Relaxed structures from a DFT study of interstitial Ru in BaTiO3 (R3m)

They can include metastable forms and reference structures, such as a clean host or a free molecule. Learned potentials proposed many of the starting structures, and made any amorphous part.

A periodic cell (Ba12O36RuTi12, charge +2, atomic moments summing to 2 μB), relaxed in r2SCAN with forces of up to 0.16 eV/Å left:
61
Lattice="-5.6797 6.5584 -4.6628 2.8399 8.198 4.6628 5.6797 6.5584 -4.6628" pbc="T T T"
O -2.846 9.756 -6.87
O 2.853 9.852 -6.909
O -1.42 12.273 -6.925
O 1.398 12.266 -6.932
O -0.002 14.672 -6.865
O 1.432 17.203 -6.907
Ti 0.008 13.057 -5.92
O 4.23 13.985 -4.664
O 2.849 6.53 -4.569
O -4.285 9.015 -4.559
O -1.404 9.013 -4.563
O 1.419 9.039 -4.593
O 4.28 9.039 -4.586
O -0.004 11.424 -4.586
Ba 2.858 11.496 -4.64
O -1.47 13.862 -4.552
O 1.479 13.857 -4.555
O 2.803 16.343 -4.564
O -2.844 6.508 -4.535
O 1.407 18.863 -4.542
Ba 0.006 15.939 -4.349
Ti 0.001 9.817 -3.607
Ti 5.675 9.843 -3.618
Ti 2.845 14.763 -3.572
Ti 2.833 5.051 -3.465
Ba 5.697 13.523 -2.635
O -1.383 5.744 -2.28
O 1.423 5.751 -2.279
Ba -2.862 8.208 -2.307
O 0.013 8.175 -2.279
Ba 2.865 8.239 -2.307
O 4.245 10.649 -2.257
Ba -0.004 13.085 -2.303
O 4.284 15.653 -2.267
Ba 2.812 18.006 -2.334
O -1.453 10.674 -2.242
O 1.451 10.68 -2.245
O -2.876 13.079 -2.234
O 2.889 13.088 -2.242
O -1.407 15.538 -2.19
O 1.41 15.537 -2.194
Ti -0.024 6.584 -1.298
Ti -2.754 11.517 -1.215
Ti 2.739 11.529 -1.208
Ti -0.005 16.41 -1.178
Ti 5.679 16.494 -1.238
Ru 5.677 11.495 -1.092
Ba 2.827 4.925 0.024
O 1.472 7.434 0.007
Ba 0.003 9.879 -0.027
Ba 2.851 14.77 -0.025
O 0.011 4.899 0.073
O 2.892 9.799 0.096
O -1.41 12.289 0.065
O 1.416 12.295 0.054
O 4.268 12.315 0.118
Ti 2.841 8.215 1.083
Ti -0.017 13.149 1.121
Ba 2.866 11.466 2.324
O 1.412 9.1 2.398
Ba 2.825 8.208 4.648

A periodic cell (Ba12O36RuTi12, charge +4, atomic moments summing to 3.8 μB), relaxed in r2SCAN with forces of up to 0.16 eV/Å left:
61
Lattice="-5.6797 6.5584 -4.6628 2.8399 8.198 4.6628 5.6797 6.5584 -4.6628" pbc="T T T"
O -2.841 9.755 -6.898
O 2.849 9.842 -6.92
O -1.42 12.263 -6.93
O 1.418 12.267 -6.941
O -0.002 14.666 -6.866
Ti 2.833 8.317 -5.898
Ti 0.06 13.09 -5.89
Ti -2.844 8.237 -5.831
O 2.845 6.492 -4.565
O -4.269 9.007 -4.575
O -1.401 9.002 -4.589
O 1.418 9.027 -4.612
O 4.27 9.03 -4.592
O -0.003 11.416 -4.602
Ba -2.842 11.494 -4.611
Ba 2.854 11.502 -4.628
O 1.455 13.845 -4.577
O 2.789 16.333 -4.581
O -2.839 6.503 -4.549
O -1.479 13.86 -4.548
Ba -0.022 15.893 -4.308
Ti 5.681 9.826 -3.665
Ti 0.005 9.832 -3.631
Ti -2.829 5.024 -3.473
Ti 2.832 14.806 -3.531
Ti 2.834 5.112 -3.353
Ba 5.681 13.572 -2.655
O -1.406 5.74 -2.294
O 1.424 5.729 -2.282
Ba -2.855 8.235 -2.302
O 0.014 8.158 -2.292
Ba 2.859 8.253 -2.297
O -1.451 10.659 -2.261
O 1.457 10.665 -2.262
Ba -0.004 13.084 -2.293
O 2.903 13.061 -2.25
O 4.265 15.644 -2.295
Ba 2.82 18.018 -2.331
O 4.342 10.668 -2.191
O 7.029 10.664 -2.192
O -2.901 13.06 -2.236
O -1.406 15.535 -2.191
O 1.428 15.515 -2.227
Ti -0.049 6.644 -1.268
Ti -2.659 11.545 -1.179
Ti 2.666 11.546 -1.183
Ru 5.69 11.492 -1.084
O -1.437 7.412 -0.026
O 1.452 7.429 -0.005
Ba 0.003 9.895 -0.021
O 4.332 12.242 0.046
O -1.432 12.284 0.048
O 1.434 12.29 0.042
Ba 2.857 14.778 -0.019
Ba 8.504 14.767 -0.011
O 0.008 4.876 0.091
O 2.89 9.795 0.085
O 7.04 12.233 0.051
Ti 2.826 8.224 1.098
Ba 2.854 11.471 2.322
O 1.406 9.093 2.388

A periodic cell (Ba12O36RuTi12), relaxed in r2SCAN with forces of up to 0.30 eV/Å left:
61
Lattice="-5.6797 6.5584 -4.6628 2.8399 8.198 4.6628 5.6797 6.5584 -4.6628" pbc="T T T"
O -2.842 9.771 -6.9
O 2.85 9.864 -6.898
O -1.411 12.276 -6.923
O 1.394 12.276 -6.919
O -0.003 14.687 -6.877
O 1.435 17.189 -6.945
Ti 2.844 8.274 -5.868
Ti -0.009 13.041 -5.938
Ti -2.846 8.201 -5.822
Ba 5.673 6.577 -4.665
O 4.199 14.001 -4.679
O 2.847 6.54 -4.602
O -4.282 9.029 -4.567
O -1.405 9.025 -4.563
O 1.414 9.046 -4.581
O 4.281 9.046 -4.58
O -0.003 11.429 -4.583
Ba 2.851 11.492 -4.648
O -1.492 13.84 -4.561
O 1.487 13.842 -4.558
O 2.791 16.356 -4.572
O -2.843 6.536 -4.534
O 1.535 18.898 -4.529
Ba -0.004 15.911 -4.319
Ti -0.001 9.836 -3.555
Ti 5.682 9.869 -3.559
Ti 2.842 14.746 -3.578
Ba 5.679 13.565 -2.648
Ba 0.012 3.264 -2.32
O -1.383 5.751 -2.269
O 1.41 5.752 -2.279
Ba -2.852 8.199 -2.308
O 0.012 8.182 -2.284
Ba 2.857 8.2 -2.327
O 4.251 10.639 -2.276
Ba -0.002 13.062 -2.29
O 2.887 13.1 -2.258
O 4.266 15.687 -2.261
Ba 2.83 18.004 -2.317
O -1.449 10.674 -2.246
O 1.458 10.675 -2.242
O -1.416 15.54 -2.164
O 1.414 15.541 -2.168
Ti 0.013 6.546 -1.312
Ti -2.872 11.507 -1.212
Ti 2.866 11.509 -1.211
Ru 5.69 11.538 -1.025
Ba 2.833 4.912 0.005
O 1.481 7.435 -0.016
Ba 0 9.884 -0.036
Ba 2.85 14.771 -0.016
O 0.008 4.917 0.07
O 2.889 9.795 0.094
O -1.386 12.304 0.074
O 1.392 12.309 0.071
O 4.16 12.334 0.13
Ti 2.834 8.184 1.084
Ti -0.003 13.108 1.095
Ti 5.685 13.117 1.076
O 2.798 6.54 2.407
O 1.419 9.127 2.402

A periodic cell (Ba12O36RuTi12, charge +1, atomic moments summing to 1 μB), relaxed in r2SCAN with forces of up to 0.19 eV/Å left:
61
Lattice="-5.6797 6.5584 -4.6628 2.8399 8.198 4.6628 5.6797 6.5584 -4.6628" pbc="T T T"
O -2.843 9.76 -6.904
O 2.853 9.842 -6.901
O -1.419 12.276 -6.91
O 1.4 12.27 -6.921
O 0 14.681 -6.868
O 1.428 17.198 -6.922
Ti -0.007 13.039 -5.939
Ba 5.674 6.576 -4.661
Ba 2.853 11.491 -4.65
O 4.217 14 -4.662
O 2.848 6.518 -4.593
O -4.281 9.028 -4.568
O -1.403 9.021 -4.573
O 1.415 9.034 -4.589
O 4.282 9.039 -4.58
O 0 11.426 -4.578
O 2.787 16.353 -4.566
O -2.844 6.525 -4.542
O -1.474 13.859 -4.544
O 1.474 13.856 -4.549
O 1.526 18.903 -4.515
Ba -0.007 15.944 -4.374
Ti 0.002 9.825 -3.581
Ti 5.68 9.86 -3.581
Ti 2.841 14.758 -3.576
Ba 5.682 13.511 -2.64
Ba 0.014 3.277 -2.323
O -1.385 5.75 -2.27
O 1.418 5.759 -2.266
Ba -2.854 8.2 -2.315
O 0.011 8.181 -2.283
Ba 2.863 8.209 -2.324
O 4.258 10.647 -2.258
Ba -0.004 13.063 -2.289
O 2.895 13.092 -2.251
O 4.276 15.657 -2.268
Ba 2.83 18.013 -2.322
O -1.456 10.675 -2.243
O 1.463 10.677 -2.241
O -1.412 15.541 -2.189
O 1.407 15.541 -2.196
Ti 0.006 6.558 -1.318
Ti -2.832 11.515 -1.217
Ti 2.828 11.517 -1.213
Ti -0.007 16.402 -1.179
Ti 5.681 16.47 -1.222
Ru 5.685 11.553 -1.013
Ba 2.833 4.92 0.009
O 1.466 7.443 0.007
Ba 0.001 9.89 -0.044
Ba 2.845 14.767 -0.019
O 0.007 4.909 0.085
O 2.894 9.799 0.098
O -1.389 12.297 0.071
O 1.396 12.301 0.064
O 4.163 12.345 0.144
Ti 2.834 8.205 1.089
Ti -0.008 13.122 1.092
Ti 5.681 13.148 1.102
O 2.789 6.53 2.418
O 1.414 9.098 2.397

A periodic cell (Ba12O36RuTi12, charge +3, atomic moments summing to 2.8 μB), relaxed in r2SCAN with forces of up to 0.37 eV/Å left:
61
Lattice="-5.6797 6.5584 -4.6628 2.8399 8.198 4.6628 5.6797 6.5584 -4.6628" pbc="T T T"
O -2.843 9.752 -6.875
O 2.855 9.859 -6.916
O -1.424 12.252 -6.939
O 1.41 12.258 -6.938
O -0.004 14.651 -6.858
Ti 2.833 8.318 -5.904
Ti 0.031 13.068 -5.905
Ti -2.844 8.22 -5.826
Ba 5.656 6.571 -4.671
O 2.849 6.513 -4.563
O -4.273 9.014 -4.554
O -1.403 9.005 -4.567
O 1.42 9.039 -4.6
O 4.273 9.043 -4.583
O -0.006 11.417 -4.59
Ba 2.859 11.496 -4.634
O -1.494 13.832 -4.56
O 1.481 13.824 -4.572
O 2.796 16.331 -4.568
O 1.372 18.807 -4.605
O -2.841 6.503 -4.531
Ba -0.01 15.848 -4.263
Ti 5.676 9.847 -3.654
Ti 0.003 9.823 -3.62
Ti 2.834 14.777 -3.564
Ti -2.847 4.995 -3.492
Ti 2.831 5.095 -3.4
Ba 5.682 13.619 -2.673
O -1.392 5.74 -2.293
O 1.427 5.732 -2.295
Ba -2.865 8.228 -2.305
O 0.017 8.166 -2.287
Ba 2.869 8.255 -2.307
O 1.457 10.672 -2.254
Ba -0.005 13.079 -2.29
O 4.265 15.68 -2.276
Ba 2.806 18.013 -2.337
O -1.453 10.665 -2.249
O 4.32 10.67 -2.215
O 7.051 10.661 -2.207
O -2.886 13.07 -2.235
O 2.896 13.077 -2.249
O -1.418 15.532 -2.154
O 1.435 15.517 -2.184
Ti -0.046 6.618 -1.288
Ti -2.694 11.546 -1.192
Ti 2.693 11.548 -1.193
Ru 5.686 11.489 -1.095
Ba 2.828 4.924 0.038
O -1.451 7.419 -0.042
O 1.47 7.431 -0.023
Ba 0.003 9.897 -0.03
O 1.434 12.292 0.045
Ba 2.862 14.774 -0.021
O 0.013 4.891 0.075
O 2.89 9.793 0.091
O -1.424 12.286 0.057
O 4.319 12.26 0.053
Ti 2.826 8.211 1.074
Ba 2.872 11.471 2.317
O 1.418 9.127 2.398

A periodic cell (Ba12O36RuTi12, charge +6, atomic moments summing to 1.9 μB), relaxed in r2SCAN with forces of up to 0.14 eV/Å left:
61
Lattice="-5.6797 6.5584 -4.6628 2.8399 8.198 4.6628 5.6797 6.5584 -4.6628" pbc="T T T"
O 2.63 9.804 -6.967
O -1.287 12.394 -7.028
O 1.473 12.356 -6.976
O 0.097 14.836 -7.045
O -2.55 9.999 -6.731
Ti 0.102 13.076 -5.778
Ba 2.827 11.439 -4.672
O 0.072 11.518 -4.697
O -1.394 13.979 -4.653
O 2.76 6.521 -4.637
O -2.874 6.611 -4.635
O -1.375 9.002 -4.558
O 1.386 8.972 -4.614
O 4.306 9.07 -4.586
O 1.431 13.948 -4.629
O 4.263 13.879 -4.643
O 2.826 16.333 -4.586
Ba -2.525 11.602 -4.371
Ti 3.187 5.1 -3.568
Ti 0.005 9.69 -3.563
Ti 2.755 14.796 -3.542
Ti 5.549 9.793 -3.399
Ba 5.677 13.094 -2.38
O -1.332 5.73 -2.296
Ba -2.864 8.239 -2.334
O 0.036 8.176 -2.305
Ba 2.886 8.245 -2.316
O 1.405 10.639 -2.346
O -4.199 10.715 -2.337
O 4.309 10.695 -2.316
O -2.794 13.132 -2.253
Ba -0.007 13.105 -2.324
O 4.175 15.518 -2.265
O 1.414 15.567 -2.306
O -1.356 15.673 -2.297
Ba 2.86 18.017 -2.325
O -1.414 10.675 -2.221
O 2.865 13.036 -2.224
O 1.706 5.92 -2.05
Ru 1.443 4.132 -1.741
Ti 2.601 11.433 -1.282
Ti -2.851 11.483 -1.258
Ti -0.171 6.672 -1.183
Ti 0.048 16.21 -1.194
Ti 5.459 16.273 -1.216
O 1.474 2.761 -0.363
O 0.272 4.834 -0.343
Ba -0.11 9.803 -0.039
O 2.824 9.804 -0.009
Ba 5.634 9.869 0.008
O 1.358 12.255 -0.032
O 7.07 12.312 0.003
Ba 2.79 14.634 0.043
O 1.447 7.383 0.095
O -1.442 12.364 0.071
Ti 2.827 8.15 1.024
O 4.256 12.287 0.985
Ti -0.178 13.107 1.142
Ba 2.16 11.096 2.152
O 1.224 8.908 2.403
Ba 2.867 8.279 4.584

A periodic cell (Ba12O36RuTi12, charge +6, atomic moments summing to 3.7 μB), relaxed in r2SCAN with forces of up to 0.33 eV/Å left:
61
Lattice="-5.6797 6.5584 -4.6628 2.8399 8.198 4.6628 5.6797 6.5584 -4.6628" pbc="T T T"
Ba 0.002 9.835 -6.987
O 1.42 12.268 -6.952
O -2.846 9.748 -6.919
O 2.849 9.831 -6.928
O -1.432 12.255 -6.924
O -0.001 14.671 -6.87
Ti 2.829 8.305 -5.889
Ti 0.082 13.081 -5.88
Ti -2.816 8.23 -5.811
Ba 5.654 6.574 -4.651
O -2.842 6.511 -4.564
O 2.839 6.48 -4.57
O -4.262 9.011 -4.576
O -1.409 9.003 -4.601
O 1.42 9.021 -4.622
O 4.257 9.024 -4.594
O -0.003 11.408 -4.61
Ba 2.851 11.507 -4.632
O 1.448 13.836 -4.595
O 2.785 16.362 -4.592
O -1.491 13.86 -4.54
Ba -0.031 15.869 -4.343
Ti 5.673 9.788 -3.68
Ti 0.02 9.827 -3.639
Ti -2.818 5.017 -3.456
Ti 2.837 14.827 -3.53
Ti 2.827 5.138 -3.309
Ba 5.66 13.556 -2.67
Ba 0 3.282 -2.331
O -1.42 5.744 -2.314
O 1.414 5.728 -2.28
Ba -2.856 8.237 -2.293
O 0.005 8.158 -2.308
Ba 2.861 8.246 -2.293
O -1.44 10.66 -2.273
O 1.46 10.655 -2.27
Ba 0.019 13.078 -2.314
O 4.247 15.64 -2.317
O 6.995 10.707 -2.161
O -2.898 13.068 -2.225
O 2.903 13.055 -2.24
O -1.413 15.543 -2.186
O 1.433 15.521 -2.237
O 4.39 10.699 -2.134
Ti -0.058 6.663 -1.265
Ti -2.607 11.531 -1.178
Ti 2.635 11.538 -1.182
Ru 5.713 11.506 -1.031
O -1.435 7.416 -0.039
O 1.433 7.427 -0.013
Ba 0.012 9.89 -0.021
O 4.353 12.217 0.038
O 7.038 12.238 0.042
O -1.421 12.292 0.037
O 1.432 12.295 0.045
Ba 2.867 14.775 -0.021
O -0.003 4.858 0.108
Ba 2.835 4.948 0.052
O 2.886 9.806 0.091
Ti 2.807 8.211 1.097
O 1.405 9.087 2.386

A periodic cell (Ba12O36RuTi12, charge +5, atomic moments summing to 2.8 μB), relaxed in r2SCAN with forces of up to 0.31 eV/Å left:
61
Lattice="-5.6797 6.5584 -4.6628 2.8399 8.198 4.6628 5.6797 6.5584 -4.6628" pbc="T T T"
Ba 0.013 9.822 -6.979
O 2.645 9.823 -6.972
O -1.326 12.375 -7.008
O 1.455 12.355 -6.984
O 0.086 14.832 -7.045
O -2.568 9.916 -6.766
Ti 0.083 13.069 -5.797
O 0.075 11.527 -4.695
Ba 2.831 11.452 -4.678
O -2.868 6.603 -4.636
O -1.367 9.003 -4.554
O 1.393 8.976 -4.613
O 4.29 9.064 -4.591
O 1.433 13.948 -4.635
O 4.269 13.885 -4.643
O -1.391 13.985 -4.648
O 2.828 16.339 -4.583
Ba -2.518 11.611 -4.366
Ti 3.151 5.087 -3.594
Ti 0.006 9.676 -3.549
Ti 2.751 14.791 -3.539
Ti 5.549 9.784 -3.419
O 1.417 10.641 -2.353
Ba 5.672 13.091 -2.386
O -1.354 5.739 -2.304
Ba -2.866 8.233 -2.344
O 0.028 8.192 -2.296
Ba 2.883 8.227 -2.309
O -4.195 10.714 -2.32
O 4.313 10.691 -2.319
Ba -0.001 13.114 -2.324
O 4.193 15.532 -2.274
O 1.422 15.552 -2.304
O -1.366 15.655 -2.3
O -1.407 10.68 -2.218
O 2.876 13.038 -2.223
O -2.795 13.134 -2.248
O 1.611 5.933 -2.116
Ru 1.48 4.136 -1.657
Ti 2.612 11.431 -1.287
Ti -0.173 6.642 -1.192
Ti -2.853 11.484 -1.243
Ti 0.026 16.219 -1.199
Ti 5.491 16.284 -1.226
O 1.465 2.696 -0.285
O 0.224 4.846 -0.28
Ba -0.097 9.805 -0.039
O 2.826 9.814 -0.014
Ba 5.636 9.88 0.015
O 1.361 12.261 -0.043
O 7.079 12.317 -0.006
Ba 2.808 14.641 0.037
O 5.623 14.729 0.004
O 1.454 7.39 0.103
O -1.443 12.361 0.073
Ti 2.828 8.161 1.03
O 4.297 12.304 0.959
Ti -0.171 13.112 1.139
Ba 2.202 11.135 2.131
O 1.248 8.927 2.397
Ba 2.863 8.281 4.593

A periodic cell (Ba12O36RuTi12, charge +6, atomic moments summing to 1.8 μB), relaxed in r2SCAN with forces of up to 0.48 eV/Å left:
61
Lattice="-5.6797 6.5584 -4.6628 2.8399 8.198 4.6628 5.6797 6.5584 -4.6628" pbc="T T T"
Ba 0.019 13.098 -9.287
Ba -0.125 9.905 -6.931
O 1.397 12.236 -6.932
O -1.429 12.282 -6.918
O 0.022 14.69 -6.929
O 1.473 17.131 -6.872
Ti 0.032 13.096 -5.96
Ti -3.004 8.226 -5.841
Ti 2.912 8.155 -5.384
O -2.87 6.549 -4.564
O -4.235 9.011 -4.58
O -1.382 9.017 -4.624
O 1.463 9.037 -4.605
O 4.294 9.01 -4.634
Ba -2.82 11.479 -4.644
O -0.001 11.451 -4.611
Ba 2.876 11.473 -4.633
O 1.465 13.926 -4.642
O -1.4 13.959 -4.565
Ba 0.022 16.386 -4.636
O 2.887 6.551 -4.5
O 1.413 18.826 -4.546
Ba -0.105 6.502 -4.434
O 4.577 14.296 -4.209
O 3.189 16.332 -4.211
Ti -0.071 9.876 -3.676
Ti 5.845 9.898 -3.442
Ti 2.49 14.627 -3.345
Ru 4.861 15.878 -3.207
O 5.344 17.591 -2.539
O 1.595 10.743 -2.412
O 2.782 3.248 -2.275
Ba -0.06 3.271 -2.326
Ba -2.771 8.199 -2.26
O -1.431 10.661 -2.311
Ba -0.046 13.101 -2.33
O 2.875 13.096 -2.311
O 1.303 15.517 -2.284
O 1.396 5.696 -2.234
O 0.01 8.096 -2.238
Ba 2.917 8.182 -2.247
O 4.325 10.65 -2.243
Ba 5.81 12.971 -2.216
O -2.836 13.089 -2.247
O -1.447 5.711 -2.146
O 3.976 15.351 -1.801
Ti 0.127 6.515 -1.211
Ti 3.076 11.496 -1.194
Ti -2.715 11.584 -1.205
Ba 0.414 10.052 -0.591
O 1.525 7.388 0.031
O -1.407 12.31 -0.016
O 4.291 12.319 0.037
O 2.927 9.848 0.068
O 1.384 12.361 0.127
O 0.036 4.884 0.153
Ti 2.913 8.16 1.021
Ti -0.011 13.204 1.069
Ti 5.739 13.03 1.2
O 0.951 8.946 2.269
O 4.185 9.042 2.459

A periodic cell (Ba12O36RuTi12, charge +5, atomic moments summing to 2.8 μB), relaxed in r2SCAN with forces of up to 0.34 eV/Å left:
61
Lattice="-5.6797 6.5584 -4.6628 2.8399 8.198 4.6628 5.6797 6.5584 -4.6628" pbc="T T T"
O 2.814 9.815 -6.918
O 1.422 12.222 -6.91
O 0.012 14.651 -6.895
O 1.46 17.197 -6.918
Ba 0.055 9.671 -6.831
O -1.346 12.195 -6.844
Ti 3.194 8.347 -5.899
Ti -3.052 8.277 -5.835
Ti -0.017 13.174 -5.803
O 4.334 9.13 -4.658
Ba 0.019 16.411 -4.667
O -3.05 6.532 -4.601
Ba -0.809 6.533 -4.626
Ba -5.531 6.578 -4.632
O -1.452 9.048 -4.583
Ba 2.816 11.493 -4.59
O -1.382 13.918 -4.589
O 1.422 13.906 -4.597
O 4.286 13.902 -4.559
Ru 1.655 6.619 -4.537
O 3.443 6.618 -4.541
O 0.079 11.324 -4.54
O 2.912 16.29 -4.495
O 1.503 18.76 -4.536
O 1.495 8.579 -4.42
Ti 5.672 10.021 -3.496
Ti 2.659 14.733 -3.489
Ti -3.065 4.833 -3.398
Ti -0.16 9.837 -3.44
Ti 3.179 4.763 -3.35
O 1.56 6.057 -2.657
Ba 0.064 3.462 -2.398
Ba 5.764 13.104 -2.385
O 2.803 3.31 -2.299
Ba -2.931 8.232 -2.257
O -1.417 10.64 -2.256
O 4.347 10.707 -2.326
Ba -0.089 13.095 -2.331
O 2.768 13.102 -2.254
O 1.393 15.568 -2.321
O -1.42 5.749 -2.197
O -0.099 8.2 -2.222
Ba 2.95 8.325 -2.189
O 1.454 10.63 -2.238
O -2.826 13.053 -2.192
O 4.432 15.343 -1.791
Ti -2.845 11.498 -1.199
Ti 2.665 11.543 -1.229
Ti -0.177 6.699 -1.133
O 1.436 2.494 0.001
O 0.117 4.93 0.027
Ba -0.023 9.826 0.026
O 1.409 12.232 0.047
O 4.45 12.832 -0.033
Ba 2.849 4.976 0.058
O 1.506 7.458 0.055
O 2.962 9.891 0.077
O -1.416 12.24 0.125
Ti 2.855 8.293 1.063
O 1.511 9.117 2.327
O 4.276 9.076 2.373

A periodic cell (Ba12O36RuTi12, charge +5, atomic moments summing to 2.9 μB), relaxed in r2SCAN with forces of up to 0.23 eV/Å left:
61
Lattice="-5.6797 6.5584 -4.6628 2.8399 8.198 4.6628 5.6797 6.5584 -4.6628" pbc="T T T"
Ba 0.027 13.104 -9.273
Ba 0.028 9.911 -7.003
O -1.398 12.3 -6.95
O 1.478 12.301 -6.957
O -2.862 9.806 -6.922
O 2.922 9.8 -6.906
O 0.039 14.722 -6.879
O 1.47 17.216 -6.915
Ti -2.875 8.291 -5.833
Ti 0.021 13.245 -5.776
Ba -0.018 7.044 -4.98
Ba 2.874 11.495 -4.669
O -2.745 6.517 -4.585
O 2.819 6.518 -4.572
O -4.186 8.958 -4.58
O -1.385 9.118 -4.624
O 1.465 9.087 -4.628
O 0.047 11.488 -4.585
O -1.393 13.921 -4.61
O 4.294 13.934 -4.623
O 1.456 13.951 -4.635
O 2.886 16.376 -4.632
O 1.437 18.872 -4.598
O 4.31 8.99 -4.49
Ti 2.792 14.871 -3.577
Ti -2.987 5.002 -3.51
Ti 3.068 4.993 -3.502
Ti 5.663 9.892 -3.452
Ti -0.012 9.976 -3.547
Ru 0.073 4.926 -3.437
O 1.457 15.615 -2.388
O -1.287 5.677 -2.302
O 1.397 5.698 -2.303
Ba -2.796 8.229 -2.342
Ba 2.838 8.213 -2.328
O -1.382 10.685 -2.289
O 1.46 10.679 -2.266
O -2.812 13.066 -2.265
Ba 0.034 13.17 -2.295
Ba 5.692 13.151 -2.279
O 4.321 15.632 -2.33
O 0.034 8.147 -2.239
O 4.293 10.651 -2.247
O 2.872 13.075 -2.243
O -1.361 15.513 -2.247
Ba -0.037 2.797 -1.948
Ti -2.816 11.487 -1.275
Ti 2.848 11.468 -1.338
Ti 5.643 16.431 -1.208
Ti 0.006 6.76 -1.018
Ba 2.842 4.925 0.003
Ba 0.042 9.901 0.036
O 0.036 4.842 0.102
O 1.444 7.356 0.062
O 2.862 9.766 0.124
Ba 5.678 9.89 0.051
O -1.351 12.315 0.066
O 1.554 12.311 0.131
O 4.238 12.315 0.116
Ti 2.88 8.2 1.133
O 1.412 8.934 2.426

A periodic cell (Ba12O36RuTi12, charge +3, atomic moments summing to 2.8 μB), relaxed in r2SCAN with forces of up to 0.35 eV/Å left:
61
Lattice="-5.6797 6.5584 -4.6628 2.8399 8.198 4.6628 5.6797 6.5584 -4.6628" pbc="T T T"
O -2.766 9.796 -6.895
Ba 0.03 9.751 -6.922
O 2.912 9.854 -6.911
O -1.335 12.262 -6.911
O 1.461 12.275 -6.923
O 0.048 14.693 -6.909
O 1.43 17.175 -6.861
Ti -0.031 13.116 -5.922
Ti -2.957 8.271 -5.818
O -2.748 6.526 -4.593
O 3.041 6.544 -4.569
O -4.205 9.004 -4.593
O -1.32 8.974 -4.552
O 4.354 9.04 -4.562
Ba -2.863 11.44 -4.649
O 0.017 11.385 -4.629
Ba 2.848 11.466 -4.597
O 1.465 13.92 -4.561
Ba -0.009 16.334 -4.598
O 2.839 16.359 -4.562
O 1.505 9.097 -4.524
O 4.262 13.936 -4.523
O 1.468 18.807 -4.549
Ba 0.533 6.758 -4.235
Ti 0.011 9.8 -3.56
Ti 2.849 14.723 -3.622
Ti 5.647 9.848 -3.522
Ti -2.958 4.813 -3.355
Ba -0.426 12.867 -2.639
Ba 0.029 3.327 -2.303
Ba -2.79 8.148 -2.332
Ba 2.914 8.183 -2.26
Ba 5.652 13.102 -2.258
O -1.337 5.762 -2.184
O -1.501 10.598 -2.224
O 4.274 10.642 -2.228
O 1.473 10.703 -2.197
O 2.844 13.148 -2.176
O 1.463 15.508 -2.203
O -1.346 15.582 -2.227
O 4.383 15.613 -2.173
O 1.472 5.747 -2.093
O 0.054 8.207 -2.14
Ti 2.862 11.3 -1.153
Ti -2.914 11.376 -1.191
Ti 5.771 16.336 -1.198
Ti -0.002 6.534 -1.14
Ru 1.448 13.932 -1.066
O 4.198 7.402 0.006
Ba -0.018 9.841 0.027
Ba -2.783 14.719 0.012
O 2.846 9.866 0.086
O -1.335 12.303 0.125
O 4.38 12.326 0.146
O 1.487 12.36 0.08
O 0.038 4.888 0.164
O 1.426 7.425 0.153
Ti 5.799 13.011 1.133
Ti 2.752 8.159 1.155
O 2.739 6.538 2.407
O 1.48 9.068 2.404

A periodic cell (Ba12O36RuTi12, charge +2, atomic moments summing to 2 μB), relaxed in r2SCAN with forces of up to 0.14 eV/Å left:
61
Lattice="-5.6797 6.5584 -4.6628 2.8399 8.198 4.6628 5.6797 6.5584 -4.6628" pbc="T T T"
O -2.85 9.804 -6.929
O -1.414 12.295 -6.922
O 1.404 12.292 -6.943
O 0 14.713 -6.92
O 1.407 17.217 -6.884
Ti 0.125 13.144 -5.896
Ru -1.386 10.616 -5.77
Ba 2.85 11.421 -4.696
Ba 0.04 16.377 -4.661
O -2.808 6.541 -4.634
O 2.872 6.507 -4.589
O -1.405 8.965 -4.596
O 1.408 9.004 -4.603
O 4.265 8.972 -4.58
O 0.029 11.452 -4.579
O 1.433 13.894 -4.63
O 4.231 13.901 -4.635
O 2.873 16.282 -4.647
O 1.429 18.837 -4.555
Ti 5.658 9.768 -3.578
Ti 2.894 14.663 -3.604
Ti 0.139 9.75 -3.464
Ba 3.235 17.797 -2.625
Ba -2.826 8.216 -2.374
Ba 0.002 13.063 -2.364
O -2.731 3.219 -2.282
O -1.407 5.754 -2.31
Ba 2.874 8.135 -2.307
O -0.003 8.186 -2.293
O 1.428 10.614 -2.289
O -1.463 10.663 -2.289
O 2.849 13.058 -2.295
Ba 5.671 13.111 -2.32
O 4.354 15.499 -2.293
O -1.382 15.572 -2.263
O 1.418 15.561 -2.292
O 1.363 5.756 -2.235
O 4.221 10.636 -2.25
O -2.848 13.091 -2.206
Ti -0.044 6.521 -1.28
Ti -2.812 11.441 -1.265
Ti 2.908 11.459 -1.245
Ti 0.037 16.244 -1.243
Ti 5.796 16.337 -1.23
Ba 0.065 9.796 -0.034
O -1.302 12.297 0.017
O 1.447 12.317 0.046
O 4.3 12.289 0.044
Ba -2.799 14.699 0.01
Ba 2.896 14.747 -0.044
O 1.365 2.486 0.091
O -0.098 4.885 0.071
O 4.212 7.389 0.087
O 1.402 7.463 0.094
O 2.856 9.839 0.075
Ba 2.446 5.147 0.271
Ti 0.106 13.09 1.049
Ti 5.716 13.084 1.043
Ti 2.879 8.24 1.08
Ba 2.895 11.467 2.334
O 1.457 9.016 2.432
